Compound & Space group & System & Functional & Remark & Result & expt. \\
\hline
Pt3GeS4 & #25 & keeping the Ni3GeS4 lattice & AM05 & - & density of states within about 0.2 eV of the Fermi level 0.462 states/eV per atom & - \\
Ta6FeP2 & P-62m & +2.25% shear strain between [1-100] and [11-20] & DFT (PBEsol) & - & density of states within about 0.2 eV of the Fermi level 0.698 states/eV per atom; energy relative to the unstrained cell 2.592 meV/atom; shear stress 2.380 GPa & - \\
Ni3Si & #225 & - & PBEsol+SOC & - & density of states within about 0.2 eV of the Fermi level 0.666 states/eV per atom & - \\
VMo4Sn & #65 & pressurized to 1.5 GPa & optB88-vdW & - & density of states within about 0.2 eV of the Fermi level 1.010 states/eV per atom & - \\
BaAu2P2 & I4/mmm & on the lattice of BaCu2P2 & DFT (r2SCAN) & - & density of states within about 0.2 eV of the Fermi level 0.423 states/eV per atom & - \\
FeCo5Ga2 & #139 & - & MS-PBEl & - & density of states within about 0.2 eV of the Fermi level 0.676 states/eV per atom; spin polarisation near the Fermi level -49.91 %; largest spin moment on one atom 2.894 μB & - \\
RuNiAl2 & #123 & - & DFT (LDA) & - & density of states within about 0.2 eV of the Fermi level 0.345 states/eV per atom; mean Fermi velocity 5.382 10⁵ m/s & - \\
TiVNiSi3 & Amm2 & - & BEEF-vdW & - & density of states within about 0.2 eV of the Fermi level 0.636 states/eV per atom & - \\
Hf2SnS5Te & #156 & (0001)-plane biaxial strain: +1.5% & HSE06+D3(BJ) & doubtful: the average over energy may be far from the value at the Fermi level itself, and can even change the other way & density of states within about 0.2 eV of the Fermi level 0.054 states/eV per atom & - \\
SrCaAu2Ga2 & P-3m1 & - & DFT (PBEsol) & doubtful: the k-mesh, or the interpolation on it, may be too coarse & density of states within about 0.2 eV of the Fermi level 0.570 states/eV per atom & - \\
CrO3 & #221 & - & LDA+SOC & not the ground state & density of states within about 0.2 eV of the Fermi level 1.697 states/eV per atom; largest spin moment on one atom 0.003 μB & - \\
WPt4 & #87 & - & DFT (LDA) & - & density of states within about 0.2 eV of the Fermi level 0.872 states/eV per atom & - \\
LaCoAs & #109 & keeping the LaPtAs lattice & DFT (r2SCAN) & - & density of states within about 0.2 eV of the Fermi level 0.107 states/eV per atom; spin polarisation near the Fermi level 17.91 %; shear modulus (Hill average) 46.33 GPa; Young's modulus (Hill average) 112.4 GPa; elastic constant C11 125.8 GPa; elastic constant C12 33.67 GPa & - \\
Ba2Cu2PBiO & Cm & - & DFT (r2SCAN) & - & density of states within about 0.2 eV of the Fermi level 0.590 states/eV per atom & - \\
Pb3GeO & #221 & - & DFT (PBEsol) & doubtful & density of states within about 0.2 eV of the Fermi level 0.266 states/eV per atom & - \\
PdPbI6 & #166 & - & DFT (r2SCAN) & doubtful: the k-mesh, or the interpolation on it, may be too coarse & density of states within about 0.2 eV of the Fermi level 0.411 states/eV per atom & - \\
WRu3IrSi5 & #99 & - & vdW-DF-cx & - & density of states within about 0.2 eV of the Fermi level 0.444 states/eV per atom & - \\
MnFeHfGa2 & #119 & - & hybrid DFT (HSE06) & - & density of states within about 0.2 eV of the Fermi level 0.445 states/eV per atom; spin polarisation near the Fermi level -11.08 %; largest spin moment on one atom 4.020 μB & - \\
K2TaAlO6 & #225 & - & WC & - & density of states within about 0.2 eV of the Fermi level 0.605 states/eV per atom & - \\
CoAu5In2Bi2 & #156 & pressurized to 0.5 GPa & DFT (PBEsol) & doubtful & density of states within about 0.2 eV of the Fermi level 0.477 states/eV per atom & - \\
V3Fe2Pt & #156 & - & DFT (r2SCAN) & doubtful & density of states within about 0.2 eV of the Fermi level 1.052 states/eV per atom; spin polarisation near the Fermi level -18.91 %; largest spin moment on one atom 2.925 μB & - \\
Ru7Ir3 & #187 & - & DFT (PBEsol) & - & density of states within about 0.2 eV of the Fermi level 0.793 states/eV per atom & - \\
Na2AgAuSe2 & #187 & keeping the Na2AgAuTe2 lattice & DFT (r2SCAN) & - & density of states within about 0.2 eV of the Fermi level 0.046 states/eV per atom & - \\
NpTe & Pm-3m & - & DFT (LDA) & - & density of states within about 0.2 eV of the Fermi level 3.393 states/eV per atom; mean Fermi velocity 1.148 10⁵ m/s; spin polarisation near the Fermi level 85.39 %; largest spin moment on one atom 3.941 μB & - \\
AsTe & #225 & uniaxial strain ε = -1% along [001] & DFT (r2SCAN) & - & density of states within about 0.2 eV of the Fermi level 0.476 states/eV per atom; mean Fermi velocity 15.89 10⁵ m/s; energy relative to the unstrained cell 1.054 meV/atom; uniaxial stress, positive in tension -1.405 GPa & - \\
LaPt2Zn2 & #139 & - & PBEsol+SOC & - & density of states within about 0.2 eV of the Fermi level 0.455 states/eV per atom & - \\
MoP2 & #36 & uniaxial strain ε = +1.5% along [100] & DFT (PBEsol) & - & density of states within about 0.2 eV of the Fermi level 0.176 states/eV per atom; energy relative to the unstrained cell 2.709 meV/atom; uniaxial stress, positive in tension 4.014 GPa & - \\
Lu2FeO4 & #139 & - & PBEsol+SOC & - & density of states within about 0.2 eV of the Fermi level 0.288 states/eV per atom; largest spin moment on one atom 2.224 μB; largest orbital moment on one atom, in size 0.032 μB & - \\
RbKMoCl4Br2 & #5 & uniaxial strain ε = +2.4% along [001] & DFT (PBEsol) & - & density of states within about 0.2 eV of the Fermi level 0.588 states/eV per atom; spin polarisation near the Fermi level 100 %; largest spin moment on one atom 1.422 μB; energy relative to the unstrained cell 0.782 meV/atom; uniaxial stress, positive in tension 0.337 GPa & - \\
PtAg3 & #139 & keeping the PtZn3 lattice & DFT (PBEsol) & - & density of states within about 0.2 eV of the Fermi level 0.293 states/eV per atom; mean Fermi velocity 9.313 10⁵ m/s; shear modulus (Hill average) 74.65 GPa; Young's modulus (Hill average) 208.8 GPa; elastic constant C11 399.7 GPa; elastic constant C12 366.6 GPa & - \\
Ti3Cu4 & I4/mmm & +2.4% biaxial strain in the (001) plane, other dimensions held & DFT (PBEsol) & - & density of states within about 0.2 eV of the Fermi level 0.538 states/eV per atom; spin polarisation near the Fermi level 3.23 %; largest spin moment on one atom 0.246 μB; energy relative to the unstrained cell 13.47 meV/atom & unstrained Ti3Cu4 (I4/mmm): ordered moment 0.17 μB (single crystal, for Ti, 5 K, single-crystal neutron diffraction) \\
Co2Pd2Ni3 & #8 & under +4.5% shear between [010] and [100] & DFT (r2SCAN) & - & density of states within about 0.2 eV of the Fermi level 0.879 states/eV per atom; spin polarisation near the Fermi level -72.80 %; largest spin moment on one atom 2.069 μB & - \\